{"formula": "Rb2MnPdF6", "sg": "P4/mmm", "xc": "r2SCAN+U", "maximum on-site magnetic moment [μ_B]": 4.13, "Js [T]": 0.00, "ferromagnetic stabilization energy relative to the lowest competing magnetic order [meV per magnetic atom]": -207}
{"formula": "Ag3Fe(CN)6", "sg": "P-31m", "xc": "r²SCAN", "remark": "the magnetic order is undecided", "maximum on-site magnetic moment [μ_B]": 0.85, "Js [T]": 0.00, "ferromagnetic stabilization energy relative to the lowest competing magnetic order [meV per magnetic atom]": 0.0}
{"formula": "MgTi2VO6", "sg": "R3", "xc": "PBE", "maximum on-site magnetic moment [μ_B]": 1.67, "Js [T]": 0.00, "ferromagnetic stabilization energy relative to the lowest competing magnetic order [meV per magnetic atom]": -23.8}
{"formula": "LiMnB4", "sg": "P6/mmm", "xc": "r²SCAN", "maximum on-site magnetic moment [μ_B]": 2.67, "Js [T]": 0.00, "absolute spin polarisation at the Fermi level [%]": 0.0, "ferromagnetic stabilization energy relative to the lowest competing magnetic order [meV per magnetic atom]": -1}
{"formula": "BaMo(PO4)2", "sg": "C2/m", "xc": "r2SCAN+U", "maximum on-site magnetic moment [μ_B]": 1.10, "Js [T]": 0.00, "ferromagnetic stabilization energy relative to the lowest competing magnetic order [meV per magnetic atom]": -7, "expt.": "ordered moment 1.42 μB (for Mo, with a calculated covalent form factor, at 1.5 K, by neutron diffraction, on a powder)"}
{"formula": "LiPbCu2F7", "sg": "Cc", "xc": "HSE06", "maximum on-site magnetic moment [μ_B]": 0.82, "Js [T]": 0.00, "ferromagnetic stabilization energy relative to the lowest competing magnetic order [meV per magnetic atom]": -6}
{"formula": "CrF2", "sg": "P21/c", "xc": "r2SCAN+rVV10", "maximum on-site magnetic moment [μ_B]": 3.09, "Js [T]": 1.22, "ferromagnetic stabilization energy relative to the lowest competing magnetic order [meV per magnetic atom]": 1.1, "expt.": "ordered moment 3.96 μB (distorted rutile, for Cr)"}
{"formula": "Mn2FeOF5", "sg": "Pmn21", "xc": "r2SCAN+U", "maximum on-site magnetic moment [μ_B]": 4.26, "Js [T]": 0.00, "ferromagnetic stabilization energy relative to the lowest competing magnetic order [meV per magnetic atom]": -88}
{"formula": "La2Ac3Sb3As", "sg": "P63/mcm", "xc": "r²SCAN", "maximum on-site magnetic moment [μ_B]": 0.49, "Js [T]": 0.10, "absolute spin polarisation at the Fermi level [%]": 16, "ferromagnetic stabilization energy relative to the lowest competing magnetic order [meV per magnetic atom]": 24}
{"formula": "BaRhO3", "sg": "R-3c", "xc": "r²SCAN", "maximum on-site magnetic moment [μ_B]": 0.50, "Js [T]": 0.18, "absolute spin polarisation at the Fermi level [%]": 83, "ferromagnetic stabilization energy relative to the lowest competing magnetic order [meV per magnetic atom]": 5}
{"formula": "Ru2VSi", "sg": "Fm-3m", "xc": "r²SCAN", "maximum on-site magnetic moment [μ_B]": 0.94, "Js [T]": 0.00, "absolute spin polarisation at the Fermi level [%]": 0.0, "ferromagnetic stabilization energy relative to the lowest competing magnetic order [meV per magnetic atom]": -3}
{"formula": "UIrPtSi2", "sg": "P4/nmm", "xc": "r²SCAN", "maximum on-site magnetic moment [μ_B]": 2.31, "Js [T]": 0.00, "absolute spin polarisation at the Fermi level [%]": 0.0, "ferromagnetic stabilization energy relative to the lowest competing magnetic order [meV per magnetic atom]": -74.8}